hexagonal CSTi2 (#194) | PW91 | cell volume per atom 12.5 Å^3/atom; vs experiment: volume = 12.49 Å³/atom (diffraction)
2H-SnS2 (P-3m1), -0.75% biaxial strain in the (0001) plane | PBEsol on HSE06 bands + spin-orbit coupling (remark: doubtful: the cell may not be fully relaxed) | spherically averaged electron mobility μn (300 K) 70.58 cm² V⁻¹ s⁻¹ | μn (∥ strain plane, avg., 300 K) 76.68 cm² V⁻¹ s⁻¹ | μe,⊥(300 K) along the strain-plane normal 58.39 cm² V⁻¹ s⁻¹ | 300 K hole mobility μp, avg. over crystal directions 13.62 cm² V⁻¹ s⁻¹ | average hole drift mobility in the plane of strain at 300 K 6.340 cm² V⁻¹ s⁻¹ | component of the hole mobility tensor normal to the strained plane at 300 K 28.18 cm² V⁻¹ s⁻¹; vs experiment: unstrained SnS2 (P-3m1): electron mobility = 50 cm²/(V s) (single crystal)
CsCl-type cobalt monoaluminide, ε_biax = +2.25% in the (111) plane | PBEsol | N(E) within ~0.2 eV of EF 0.452 states/eV per atom | average Fermi velocity 3.061 10⁵ m/s | free-carrier plasma energy averaged over all directions 3.993 eV | in-plane Drude plasma frequency 3.982 eV | unscreened plasma frequency along c 4.016 eV | orientation-averaged ρλ product 16.92 10⁻¹⁶ Ω m²
Ti2RuAl (P4/mmm) | MACE-MPA-0 (machine-learned potential) | arithmetic mean of the Voigt and Reuss shear moduli 47.25 GPa | modulus of elasticity (Hill average) 126.0 GPa | elastic modulus C11 178.2 GPa | elastic modulus C12 126.9 GPa | elastic modulus C13 102.6 GPa | elastic modulus C33 137.9 GPa
cubic Mg2SiO4 (dimagnesium silicate) (#227) | PBE (remark: doubtful) | harmonic mean of the directional hole effective masses 4.481 m_0
tetragonal Cd2SSe (#115), under uniaxial strain of -1% in the [001] direction | rev-vdW-DF2 | harmonic mean of the directional hole effective masses 0.180 m_0 | strain energy 0.194 meV/atom | tension-positive uniaxial stress -0.221 GPa
GeSSe (P3m1) | LDA (remark: without LO-TO splitting) | maximum zone-center phonon frequency (no LO-TO splitting) 353 cm-1
Be2C (Fm-3m) | HSE06@PBE | calculated direct band gap 5.092 eV